Simulation summary

Formula & Space group & System & Method & Remark & Result & lab value \\
\hline
MgTa2O6 (magnesium tantalate) & Pbcn & (010) facet & r2SCAN meta-GGA & - & surface energy 1.26 J/m2 & - \\
Li3AuS2 & Ibam & (110) surface & r2SCAN meta-GGA & - & surface energy 0.57 J/m2 & - \\
zinc-blende magnesium telluride & - & carriers: holes, per-atom: 0.1 & r2SCAN meta-GGA & - & superconducting temperature with 0.1 holes per atom in r2SCAN 1.4 K; superconducting temperature by anisotropic theory with 0.1 holes per atom in r2SCAN 1.4 K; electron-phonon coupling λ with 0.1 holes per atom in r2SCAN 0.84; logarithmic mean energy of the phonons that couple with 0.1 holes per atom in r2SCAN 2.8 meV & - \\
Cu2 S2 Se2 Si1 Zn1 & C2 & - & HSE06 hybrid DFT & - & computed least direct gap 2.46 eV; computed band gap with spin-orbit coupling 2.43 eV & - \\
Cu3 Pd4 & C2/m & (111) facet & r2SCAN meta-GGA & - & surface energy 1.72 J/m2 & - \\
N1 Pt2 Zr4 & Fd-3m & - & r2SCAN meta-GGA & - & formation energy -1.31 eV/atom & - \\
In1 Sc1 Te3 & Cmc21 & gap: HSE06, wavelength: 1550, height: 310 & an index that was given by hand & with an index that was given by hand & least pitch of two waveguides at 1550 nm 1090 nm; highest principal refractive index at 1550 nm 3.25 & - \\
Al3 Fe1 Mn2 & P4/mmm & - & r2SCAN meta-GGA & - & shear modulus 79 GPa; Young's modulus 195 GPa & - \\
La4 Na1 S5 & I4/m & - & Boltzmann equation in r2SCAN+U & - & share of the lattice thermal conductivity that is tunnelling between modes at 300 K by the Boltzmann equation in r2SCAN+U 0.44 %; mean width of the phonons, as a share of their frequency, at 300 K by the Boltzmann equation in r2SCAN+U 1.52 % & - \\
Mg2MnWO6 & R3 & - & r2SCAN+U & - & density 5.86 g/cm³; energy above competing phases 17 meV/atom & - \\
BaBi2Nb2O9 (barium bismuth niobate) & I4/mmm & - & HSE06 hybrid DFT & - & computed band gap 2.87 eV & band gap 3.3 eV (powder, UV-visible absorption edge) \\
Nb6 Sn6 Tb1 & P6/mmm & (0001) facet & r2SCAN meta-GGA & - & surface energy 1.36 J/m2 & - \\
L21 Ni2MnGe & - & - & r2SCAN meta-GGA & - & shear modulus 36 GPa; Young's modulus 101 GPa & - \\
Li1 Na1 Te1 & Pnma & - & HSE06 hybrid DFT & - & lattice thermal conductivity along a at 300 K by the Boltzmann equation in HSE06 1.90 W/(m K); lattice thermal conductivity along b at 300 K by the Boltzmann equation in HSE06 2.07 W/(m K); lattice thermal conductivity along c at 300 K by the Boltzmann equation in HSE06 1.84 W/(m K); free path beyond which half of the heat is carried at 300 K by the Boltzmann equation in HSE06 13.4 nm; mean lattice thermal conductivity with one isotope of each element at 300 K by the Boltzmann equation in HSE06 1.98 W/(m K); share of the heat-carrying phonons' scattering that is by four-phonon collisions at 300 K by the Boltzmann equation in HSE06 12.0 % & - \\
Ge1 Hg1 Te1 & P3m1 & - & HSE06 hybrid DFT & - & computed band gap 0.00 eV & - \\
Cd1 In1 P1 S1 & Pmn21 & - & r2SCAN meta-GGA & - & net magnetic moment 0.00 μB/atom & - \\